{"compound": "RbKCaSnO4", "space_group": "P2/m", "system": "+1.5% biaxial strain in the (001) plane", "method": "DFT-r2SCAN", "calculated band gap [eV]": 2.7}
{"compound": "monoclinic HgI3", "space_group": "#5", "method": "DD-r²SCANH", "calculated band gap [eV]": 3.0}
{"compound": "orthorhombic CuGaSTe", "space_group": "#24", "method": "DFT-HSE06", "calculated band gap [eV]": 1.4}
{"compound": "L12 TaRh3", "system": "shear strain of +2.25% between the [110] and [001] directions", "method": "DFT-HSE06", "calculated band gap [eV]": 0.0}
{"compound": "rhombohedral WTe3Se8", "space_group": "#166", "system": "3 GPa", "method": "r²SCAN+rVV10", "calculated band gap [eV]": 0.0}
{"compound": "cubic CaCu5", "space_group": "#216", "method": "rSCAN", "calculated band gap [eV]": 0.0}
{"compound": "LiNbO3-type MgSiO3", "system": "6 GPa", "method": "DFT-PBEsol", "calculated band gap [eV]": 5.8, "measured": "MgSiO3 (enstatite, Pbca) at ambient pressure: band gap = 8.8 eV (300 K, normal-incidence specular reflectance)"}
{"compound": "trigonal NaLiH6PtO6", "space_group": "#143", "method": "HSE06+D3", "calculated band gap [eV]": 4.6}
{"compound": "half-Heusler YPtSb", "system": "-2.25% [111] uniaxial strain, lateral dimensions fixed", "method": "DFT-r2SCAN", "calculated band gap [eV]": 0.5, "measured": "unstrained YPtSb (F-43m): band gap = 0.16 eV (high-temperature resistivity)"}
{"compound": "trigonal ordered Sc0.5Al0.5N", "space_group": "#156", "system": "ε_biax = -2.4% in the (0001) plane, all other strains zero", "method": "DFT-HSE06", "calculated band gap [eV]": 4.2}
{"compound": "rhombohedral ordered In0.25Al0.75P0.25Sb0.75", "space_group": "#160", "method": "DFT-HSE06", "calculated band gap [eV]": 1.2}
{"compound": "monoclinic Ti2Al3", "space_group": "#12", "method": "HISS", "calculated band gap [eV]": 0.0}